Calculated properties

compound	space group	system	measured	method	remark	result
AlNbO4	Cmmm	neutral Al vacancy, under +2% of biaxial strain in the (001) plane ({001} on the underlying tetragonal axes), 24-atom cell, from the pure elements	-	PBE	-	E_f 11.48 eV
Li8SiGeO8	Amm2, No. 38	-	-	LAK	-	mean atomic volume 9.4 Å3/atom
scheelite-type KO4I(001) surface	-	13.0 Å slab	-	LDA	doubtful: it includes the strain energy of another functional's geometry	specific surface energy 0.26 J/m2
Ga2SbBi	R3m, No. 160	Te at the Bi position (TeBi), 14.3% Te doping	-	optB86b-vdW	-	density of states within about 0.4 eV of the Fermi energy 0.132 states/eV per atom
LaAu	Cmcm	(010) surface, 5.7 Å film	-	PBEsol	-	calculated E_gap 0.00 eV
vacancy-ordered double perovskite cesium hexachlorotellurate(IV)	-	(111) slab, 12.5 Å slab	-	r2SCAN	doubtful: it includes the strain energy of another functional's geometry	specific surface energy 0.08 J/m2
Ni3Fe	Pmmn	(100) surface, 6.1 Å film	-	PET-OMat-S (machine-learned potential)	-	specific surface energy 2.08 J/m2
In3GaAs4(11-20) surface	R3m, No. 160	6.5 Å slab	bulk In3GaAs4 (alloy, F-43m): band gap 0.57 eV (13 K, photoluminescence)	HSE06+D3(BJ)-ATM	-	calculated E_gap 1.03 eV
Ti2Hf2N4BrCl3	Pm, No. 6	-	-	SevenNet-0+D3(BJ) (machine-learned potential)	-	compression modulus 38 GPa
SnPbI6	R3, No. 146	2D sheet, 2L	-	PET-OMAD-S+D3(BJ) (machine-learned potential)	-	energy of cleavage 0.40 J/m2
Sn2Si2S2TeSe5	-	2D sheet	-	PET-OMat-S (machine-learned potential)	-	E_form -0.27 eV per atom
cuprite (red copper oxide)	-	Co at the Cu position (CoCu), substitution level 1/16	-	PBE	-	total magnetization of the cell 2 Bohr magnetons; maximum site-projected spin moment 1.875 Bohr magnetons
AlCo2Ir	Immm, No. 71	-	-	PBEsol	-	E_form -0.23 eV per atom
rock salt lithium hydride(110) surface	-	5.6 Å slab	-	PBE+D3	doubtful: it includes the strain energy of another functional's geometry	specific surface energy 0.97 J/m2
NiPdGe	P4/nmm, No. 129	-	-	LDA	-	calculated E_gap 0.00 eV
ZrTiN2	P-6m2	Ta substituting for Zr, 25% Ta	-	rev-vdW-DF2	-	density of states within about 0.4 eV of the Fermi energy 0.371 states/eV per atom
LiSbTe2(10-10) surface	P-3m1, No. 164	7.4 Å slab	-	HSE06	-	calculated direct band gap 1.561 eV
InAl3Sb3As	R3m, No. 160	-	-	PBEsol	-	electron effective mass 0.14 m_e
strontiofluorite (strontium difluoride)	-	(111) slab, 10.1 Å slab	SrF2 (Fm-3m): ionisation energy 10.96 eV (printed as work function, Fermi energy plus half the gap)	PBE	-	E_vac − E_VBM 7.67 eV
FeCrTe2(10-10) surface	P-3m1, No. 164	6.9 Å slab	-	PBE	-	calculated E_gap 0.00 eV
Yb2SeS	P4/mmm, No. 123	-	-	r2SCAN	-	mean atomic volume 23.1 Å3/atom
Zn5Se4Te(11-20) surface	R3m, No. 160	8.0 Å slab	-	SCAN	-	E_vac − E_VBM 5.71 eV
SrPbHfTiO6	I-4	-	-	PBE	doubtful	electron effective mass 0.89 m_e
Cd3SSe2(100) surface	Imm2, No. 44	8.6 Å slab	-	r2SCAN	-	E_vac − E_VBM 6.08 eV